HSE12+SOC run on GaOF (R3m), pressurized to 6 GPa finished: calculated min. direct gap = 6.222 eV
r2SCAN meta-GGA run on In2Ga5AlP8 (P3m1) finished: calculated min. direct gap = 1.108 eV
TASK run on ordered Mg0.5Cd1.5PbO4 (R-3m) finished: calculated min. direct gap = 0.442 eV
mBEEF run on ordered Ge0.25Si0.75 (Fmm2) finished: calculated min. direct gap = 0.773 eV
RS-DDH+SOC run on Rb2BiSbO4 (C2), under uniaxial strain of +1.5% in the [100] direction finished: calculated min. direct gap = 3.806 eV
AM05 run on ScAgTe2 (P-421m) finished: calculated min. direct gap = 0.516 eV
DSH run on ordered Mg1.5Zn0.5SnO4 (P-3m1) finished: calculated min. direct gap = 4.915 eV
HSE12s run on SrBi2ZrO6 (R3), pressurized to 4 GPa finished: calculated min. direct gap = 4.318 eV
AM05 run on MgCd2S2Te (P3m1) finished: calculated min. direct gap = 0.248 eV
DD-r2SCANH run on Na3In3SeS5 (P31m), pressurized to 0.5 GPa finished: calculated min. direct gap = 3.534 eV
GW (G0W0 from r2SCAN) run on magnesium gallium selenide (Fd-3m), lattice parameters set to MgSc2Se4 values finished: calculated min. direct gap = 1.345 eV [experimental value: unstrained MgGa2Se4 (defect chalcopyrite-like, tetragonal, I-4): band gap 2.96 eV (powder, 300 K, UV-Vis-NIR diffuse reflectance)]
revM06 run on MgZnO2 (R-3m), +1.6% uniaxial strain along [0001] finished: calculated min. direct gap = 6.243 eV [experimental value: MgZnO2 (alloy, P63mc): band gap 4.5 eV (film)]
HSE06 hybrid DFT run on Li10N3Br (P-6m2), +2% biaxial strain in the (0001) plane, other dimensions held finished: calculated min. direct gap = 2.810 eV, strain energy per atom = 3.393 meV/atom, average of the two in-plane principal stresses (tension taken as positive) = 2.357 GPa
DD-RSH-CAM run on Ag2InBiCl6 (R3), lattice parameters set to Na2InBiCl6 values finished: calculated min. direct gap = 4.668 eV
DD-r2SCANH run on BiInS3 (Cmc21) finished: calculated min. direct gap = 2.698 eV [experimental value: BiInS3 (Pnma): band gap 1.3 eV (film, 500 nm, optical absorption)]
DFT-LDA run on MgSnSiO5 (Cc) finished: calculated min. direct gap = 3.055 eV